## AlB2-type NbB2
WC results
remark: doubtful
electronic DOS in a window of about ±0.4 eV centered on the Fermi energy: 0.321 states/eV per atom

## cubic BAs (#216)
DFT (PBEsol) results
Tr(κL)/3 at 300 K: 1174 W/(m K)
Tr(κL)/3 at 300 K with zero isotopic mass variance: 1342 W/(m K)
measured: thermal conductivity = 1300 W/(m K) (cubic)

## SrPd (Cmcm)
PET-OMAD-S (machine-learned potential) results
bulk elastic modulus: 42 GPa

## β-cristobalite SiO2 (#122), +2% [001] uniaxial strain, lateral dimensions fixed
WC results
computed band gap Eg: 5.85 eV
measured: SiO2 (P3221): optical gap = 8.5 eV (the onset of absorption, not the exciton's peak, at 80 K, by optical absorption, on a single crystal)

## rock-salt LaSb (#225)
RPBE results
average volume per atom: 36.2 Å³/atom
measured: volume = 34.17 Å³/atom (diffraction)

## TiSi2C3 (P3m1), -1.5% biaxial strain in the (0001) plane
PET-OMat-S (machine-learned potential) results
Tr(κL)/3 at 300 K: 103.5 W/(m K)
basal-plane (⊥ c) lattice thermal conductivity at T = 300 K: 131.8 W/(m K)
lattice thermal conductivity parallel to c (300 K): 47.03 W/(m K)
Tr(κL)/3 at 300 K with zero isotopic mass variance: 115.3 W/(m K)

## HfAl2 (#191)
DFT (PBEsol) results
remark: without LO-TO splitting
ω_max(Γ): 403 cm-1

## CsCl-type GaRu
r2SCAN meta-GGA results
computed band gap Eg: 0.00 eV

## Sn2GeSi (P-4m2)
DFT (PBEsol) results
computed band gap Eg: 0.00 eV

## RuNi (#166)
RPBE results
computed band gap Eg: 0.00 eV

## B1 CaSe, (001) plane strained biaxially by -2%
PET-MAD-S 1.6 (machine-learned potential) results
Tr(κL)/3 at 300 K: 17.20 W/(m K)
basal-plane (⊥ c) lattice thermal conductivity at T = 300 K: 18.99 W/(m K)
lattice thermal conductivity parallel to c (300 K): 13.64 W/(m K)
Tr(κL)/3 at 300 K with zero isotopic mass variance: 18.58 W/(m K)

## Cs2GeCl6 (#225)
DFT (PBEsol) results
lowest optical phonon frequency at Γ (imaginary shown as negative): 50.03 cm-1
Tr(κL)/3 at 300 K: 0.526 W/(m K)
Tr(κL)/3 at 300 K with zero isotopic mass variance: 0.530 W/(m K)

## cubic ZnS, (001) plane strained biaxially by -1.2%
DFT (PBE) results
lowest optical phonon frequency at Γ (imaginary shown as negative): 267.9 cm-1

## MgPb3S4 (#221)
PET-OMAD-S (machine-learned potential) results
G_Hill: 30.32 GPa
aggregate Young's modulus Y (VRH): 77.63 GPa
highest Gamma-point phonon wavenumber of the calculated cell: 156.2 cm-1
Poisson's ratio (Hill): 0.280
polycrystalline longitudinal sound velocity: 3.859 km/s
transverse sound velocity vt of the polycrystalline aggregate: 2.132 km/s

## CaZn2As2 (P-3m1), on the lattice of CaZn2P2
revTPSS results
computed band gap Eg: 0.60 eV

## 2H-LiNbS2
DFT (PBEsol) results
average volume per atom: 15.3 Å³/atom
measured: volume = 15.49 Å³/atom (diffraction)